First-principles data

Task: estimate the PBE result for BaAlSi [P-6m2].
Answer: net magnetization 0.0 μB per atom

Q: What does HSE (33% exact exchange) with Kumagai-Oba correction give for zinc-doped GaSb with a dopant concentration of 10^19.56 cm⁻³, annealed at 400 °C after growth at 550 °C, an anion share of 0.75 and a hydrogen partial pressure of 10^−1 bar?
A: The acceptor level above the valence band maximum is 0.0106 eV.

Task: estimate the VASP (PBEsol, Makov-Payne) result for Ge in Al40Ga6B2N48 at −1.5% strain.
Answer: depth of the (+1/−1) charge-state transition level 0.0635 eV, U (correlation energy) -0.0103 eV and optical ionization energy E_opt 1.22 eV

Q: What does DD-r²SCANH give for magnesium nickel fluoride (MgNiF6) [R-3]?
A: The computed electronic band gap is 6.4 eV.

Task: estimate the a hybrid's calculation of manganese's light (HSE06 ΔSCF on r²SCAN+U's structure, scaled to measurement) result for MgMoO4·H2O [C2/c].
Answer: photon energy of Mn(II) emission 1.47 eV

Task: estimate the PBEsol result for the type-A CoSi2/Si interface with Pt first, 2/3 ML Al in plane 0 and a doping concentration of 3 × 10²⁰ cm⁻³.
Answer: work of separation (WoS) 2.63 J/m² and depth of the Fermi energy within the bands of the slab itself 0.00 eV

Q: What does r2SCAN give for LaIr2B2C [I4/mmm]?
A: The density is 11.74 g/cc, the E_hull (compound itself excluded from the hull) is 68 meV/atom, the cohesive energy (E_coh) is 7.00 eV/atom and the density of states at the Fermi energy is 0.37 per eV per atom.

Task: estimate the r2SCAN result for AcSBr [R-3m].
Answer: E_form -2.5 eV/atom